DFT results

According to MACE-MPA-0 (machine-learned potential), tetragonal NbRu3Co2Al4 [P4mm] has a single-crystal elastic constant C44 of 100.8 GPa, a νH of 0.277, a speed of sound (longitudinal, polycrystalline) of 6.476 km s⁻¹, a transverse wave speed cT in a polycrystalline solid of 3.599 km s⁻¹ and a θD^el of 500.9 K.
According to mTASK, monoclinic Pb6SSe5 [C2/m] has a calculated band gap of 1.49 eV.
At the PET-MAD-S 1.6 (machine-learned potential) level, neutral H at an interstitial site (H_{i}) in triclinic LaRhZn11 [P-1] (26-atom simulation cell, with respect to the elemental phases) shows a formation energy of 0.27 eV.
At the DFT (LDA) level, Te-site Se (Se_{Te}) (site 1 of 2) in monoclinic Sc5BiTe4 [C2/m] (1 of 12 replaced) (remark: doubtful: it includes the strain energy of another functional's geometry) shows a substitution energy of -1.12 eV.
According to DFT-r2SCAN, a rhombohedral Sc6ReO12(10-11) slab [R-3] (film 11.7 angstroms in thickness) has a net magnetic moment μ of 0.05 μB per atom.
At the DFT-r2SCAN level, P-site Pb (Pb_{P}) in monoclinic NaInP [C2/m] (1 of 12 replaced) shows an a-axis length of 10.39 Å, a unit cell dimension b of 4.180 Å, a unit-cell parameter c of 7.262 Å, a ⟨d⟩ from the doped site to its 7 NNs of 3.041 Å and a change in cell volume per atom of 2.200 %.
At the DFT-r2SCAN level, Fe-site Mn (Mn_{Fe}) in rhombohedral FeCo3PtNi3 [R-3m] (1 of 4 replaced) shows an electronic density of states near the Fermi level (within about 0.4 eV) of 0.838 states/eV per atom, a spin polarization around the Fermi energy of -68.29 %, a total spin magnetic moment of the cell of 45.32 Bohr magnetons and a maximum local spin moment of 3.699 Bohr magnetons.
According to DFT (LDA), As substituting for Hg in β-HgS [F-43m] (1 in 27) (remark: doubtful: it includes the strain energy of another functional's geometry) has a substitution energy of 1.42 eV.
In experiments on GaSe (P63mc), the band gap is 2.3 eV (film, 3 layers, 77 K, scanning tunnelling spectroscopy). At the HSE06+D3(BJ) level, Cd substituting for Ga (site 2 of 4) in δ-GaSe [P63mc] (12.5% Cd) (remark: doubtful: the moment doesn't fit the electron count, so bands are partly filled on this k-mesh) shows a calculated largest energy gap near the Fermi level of 1.077 eV, a calculated ε(lowest unoccupied) − ε(highest occupied) of 0.000 eV, a total spin magnetic moment of the cell of 0.625 Bohr magnetons and a maximum local spin moment of 0.247 Bohr magnetons.
According to r²SCAN-L, Sc3SbSe2 [C2/c] has an electronic density of states near the Fermi level (within about 0.4 eV) of 0.597 states/eV per atom.
At the DFT (LDA) level, rhombohedral RbLi2InCl6 [R-3] shows a calculated largest energy gap near the Fermi level of 3.787 eV and a calculated ε(lowest unoccupied) − ε(highest occupied) of 3.787 eV.
According to r²SCAN0, monoclinic ErAgW2O8 [C2/m] (remark: doubtful) has a calculated largest energy gap near the Fermi level of 5.430 eV.
At the DFT (LDA) level, the (11-20) surface of LiLuTe2 [R-3m] (6.3 Å film) shows a valence band maximum below the vacuum level of 4.66 eV.
At the DFT-HSE06 level, a two-dimensional (2D) nanosheet of monoclinic Sc2STe2 [Cm] (N = 2 layers) (remark: doubtful) shows a valence band maximum below the vacuum level of 5.31 eV.
At the HSEsol level, a rhombohedral Ba2Pd6CuP(11-20) slab [R-3m] (film 6.8 angstroms in thickness) shows an electronic density of states near the Fermi level (within about 0.2 eV) of 0.314 states/eV per atom.
According to HISS, a neutral W vacancy in a sheet of NbWS2Te2 (36-atom cell) (remark: doubtful) has a work function Φ of 5.33 eV.
At the r²SCAN+SOC level, the neutral As vacancy (V_{As}) in hexagonal Ba2Au2SnAs [P-6m2] (supercell size: 24 atoms) (remark: doubtful) shows an electronic density of states near the Fermi level (within about 0.4 eV) of 0.402 states/eV per atom.
According to HSE06+D3(BJ), a two-dimensional (2D) nanosheet of monoclinic NbMo2SSe5 [Cm] (1 ML) has a calculated band gap of 0.00 eV.
According to DFT-r2SCAN, the (11-20) surface of FeCo6Pd [P3m1] (3.8 Å film) has a surface energy γ of 2.23 J m⁻².
At the DFT-PBEsol level, Sb-site As (As_{Sb}) (site 2 of 3) in orthorhombic La2Pd3AuSb4 [C222] (1 of 12 replaced) shows an electronic density of states near the Fermi level (within about 0.4 eV) of 0.375 states/eV per atom.
According to DFT-HSE06, a sheet of HfSSe has a conduction band minimum below the vacuum level of 4.93 eV.
According to DFT-r2SCAN, orthorhombic MgZr3N [Pmmm] has an electronic density of states near the Fermi level (within about 0.4 eV) of 0.569 states/eV per atom.
According to DD-r²SCANH, CaFeTaO5 [C2/c] has a calculated largest energy gap near the Fermi level of 4.542 eV, a calculated ε(lowest unoccupied) − ε(highest occupied) of 4.542 eV and a maximum local spin moment of 4.126 Bohr magnetons.
At the DFT-HSE06 level, a neutral Sr interstitial (Sr_{i}) in rhombohedral Sr2PtAl [R3m] (28-atom simulation cell, with respect to the elemental phases) (remark: doubtful: it includes the strain energy of another functional's geometry) shows a formation energy of 1.94 eV.